Computed values

| crystal | space group | system | theory | remark | result | experiment |
|---|---|---|---|---|---|---|
| Sn2Si3 | Imm2 | +1.5% shear strain between [100] and [001] | PET-OMAD-S (machine-learned potential) | - | ΔE vs. the undeformed cell 0.664 meV/atom; shear stress 0.548 GPa | - |
| NbTiCa₂O₆ | P4/mmm | - | GGA-PBEsol | - | ΔH_f -3.03 eV/atom | - |
| BaBPF10 | P-62m | +1.5% biaxial strain in the (0001) plane | GGA-PBEsol | doubtful: the differences between the cells may be largely numerical noise or rounding | average electron effective mass 0.71 m0 | - |
| bixbyite In2O3 | Ia-3 | - | GGA-PBEsol | - | cell volume per atom 13.1 Å3/atom | volume = 12.94 Å³/atom (diffraction) |
| Bi₃SbTe₆ | - | sheet | GGA-PBEsol | - | unit-cell edge length a 4.307 Å; unit cell dimension b 7.478 Å; mean nearest-neighbour (NN) spacing 3.037 Å; height difference Δz between the highest and lowest atoms 7.483 Å; shortest center-to-vertex distance in the Sb coordination polyhedron 2.943 Å; distance from Sb to its farthest first-shell neighbor 3.187 Å | - |
| CuS | F4̄3m | - | GGA-PBE | - | cell volume per atom 17.8 Å3/atom | CuS (P63/mmc): volume = 17.04 Å³/atom (diffraction) |
| TiSnO₃ | Amm2 | under 10 GPa | r²SCAN | - | cell volume per atom 11.7 Å3/atom | - |
| Cu₃VTi₂ | P3m1 | under 15 GPa | GGA-PBEsol | - | DOS within ~0.2 eV of E_F 0.827 states/eV per atom | - |
| LiPdSi2 | Cmcm | - | GGA-PBE | - | cell volume per atom 16.3 Å3/atom | - |
| ordered Ge₀.₅Si₂.₅N₄ | Pm | -1% uniaxial strain parallel to [010] | GFN1-xTB (tight binding) | - | directionally averaged hole effective mass (harmonic mean) 1.863 m0; ΔE vs. the undeformed cell 1.129 meV/atom; σ (uniaxial, tension positive) -3.162 GPa | - |
| Ag₂Cd | Fd3̄m | - | vdW-DF-cx | - | cell volume per atom 19.0 Å3/atom | - |
| SbPbO₂ | P6₃/mmc | - | MACE-MPA-0 (machine-learned potential) | - | lowest q = 0 optical phonon frequency ν_opt (minus sign if imaginary) -42.81 1/cm | - |